Computed values

orthorhombic Li2PdO2 (space group Immm, #71), (100)-plane biaxial strain: +3% | RPBE (remark: without LO-TO splitting) | top optical phonon 512 cm⁻¹
CuAu-ordered AlGaAs2, (110)-plane biaxial strain: +3% | PBEsol | volume 23 Å³ per atom
tetragonal In2AlAs3 (space group I-4m2, #119) | PBE | density 4.863 g/cm³ | mean distance to the nearest neighbour 2.586 Å | lattice constant a 4.263 Å | lattice constant c 18.09 Å | mean distance from the As site to its 4 nearest neighbours 2.613 Å
open-framework Si (Si24) (space group Cmcm) | PET-OMAD-S (machine-learned potential) | bulk modulus 78 GPa [measured: bulk modulus 91 GPa (powder, synchrotron X-ray diffraction in a diamond anvil cell)]
Co2Ni2SiGe3 (space group Pm), -0.8% biaxial strain in the (001) plane | r2SCAN | density of states within about 0.2 eV of the Fermi level 0.335 states/eV per atom
tetragonal Pb4SeTe3 (space group P4/mmm, #123) | LAK (remark: doubtful: it includes the strain energy of another functional's geometry) | energy of formation -0.5 eV per atom
CdHgSSe (space group R3m), -2% biaxial strain in the (0001) plane | revPBE (remark: without LO-TO splitting) | top optical phonon 260 cm⁻¹
orthorhombic Hf3Zr (space group Pmm2, #25), +2.4% (010) biaxial strain, out-of-plane dimension fixed | PET-OMat-S (machine-learned potential) (remark: without LO-TO splitting) | top optical phonon 127 cm⁻¹
tetragonal W2V3C5 (space group I-4m2, #119) | r2SCAN | density 8.050 g/cm³ | mean distance to the nearest neighbour 1.973 Å | lattice constant a 3.235 Å | lattice constant c 22.88 Å | mean distance from the V site to its 4 nearest neighbours 1.962 Å
BiP4TaO10 (space group Pc) | r2SCAN | volume 15 Å³ per atom
tetragonal ZrHfO4 (space group P-4m2, #115), (001)-plane biaxial strain: +1% | PBEsol | strain normal to the (001) plane -0.397 %
orthorhombic HfSnTe4 (space group Imma, #74) | r2SCAN | density 6.689 g/cm³ | mean distance to the nearest neighbour 2.907 Å | lattice constant a 7.966 Å | lattice constant b 8.336 Å | lattice constant c 12.08 Å | mean distance from the Te site to its 3 nearest neighbours 2.944 Å
monoclinic nickel phosphorus trisulfide (space group C2/m, #12), under uniaxial strain of +3% in the [100] direction, other dimensions fixed | vdW-DF-cx (remark: not the ground state) | net moment 0.3 μB per atom
InGaAl4Sb6 (space group P3m1) | PBEsol | density 4.741 g/cm³ | mean distance to the nearest neighbour 2.668 Å | lattice constant a 4.390 Å | lattice constant c 21.47 Å | mean distance from the Sb site to its 4 nearest neighbours 2.687 Å
monoclinic IrCoGeSi (space group P21, #4), uniaxial strain ∥ [001]: -2% | r2SCAN | volume 13 Å³ per atom
tetragonal Ge3Sn (space group P-4m2, #115), uniaxial strain ∥ [110]: +2.4% | LDA | density of states within about 0.2 eV of the Fermi level 0.041 states/eV per atom | energy relative to the unstrained cell 3.645 meV/atom | uniaxial stress, positive in tension 1.992 GPa
Ag2SnBr6 (space group Fm-3m) | r2SCAN (remark: doubtful) | hole mass (harmonic mean over directions) 1.061 m_e
trigonal YAl4GaN6 (space group P3m1, #156) | LDA | calculated band gap 2.6 eV
tetragonal KEuHfNbO6 (space group P4/nmm, #129) | HSEsol | largest spin moment on one atom 6.847 μB
trigonal SnSi7 (space group P3m1, #156) | PET-OMat-S (machine-learned potential) | volume 22 Å³ per atom
cubic Cu3In (space group Pm-3m, #221) | PET-MAD-S 1.6 (machine-learned potential) | bulk modulus 114 GPa
SiGe (space group I-4m2), -1.6% biaxial strain in the (001) plane | GLLB-SC | calculated smallest direct gap 0.935 eV
CaLa2ZrO6 (space group P21/c) | MACE-MPA-0 (machine-learned potential) | energy of formation -3.5 eV per atom
cubic NaCsGeF6 (space group F-43m, #216) | PBEsol+D3 | Poisson's ratio (Hill average) 0.307 | longitudinal speed of sound in a polycrystal 3.899 km/s | transverse speed of sound in a polycrystal 2.058 km/s | elastic Debye temperature 267.6 K